Simulation summary

HSE06 hybrid DFT predicts that Cu₃In (space group #59) has a computed bandgap energy of 0.00 eV.

HSE12s+SOC gives CuAgAsO₃ (space group #7) a computed bandgap energy of 2.36 eV.

HSE06 hybrid DFT predicts that Mg2PN3 (space group Cmc21) (+2.4% uniaxial strain along [010]) has a computed bandgap energy of 4.98 eV. In experiments on unstrained Mg2PN3 (Cmc21), the band gap is 5.0 eV (powder, diffuse reflectance).

HSE06 hybrid DFT gives Pb₃Cd₂S₅ (space group #139) ((100) plane strained biaxially by +1.5%) a computed bandgap energy of 1.06 eV.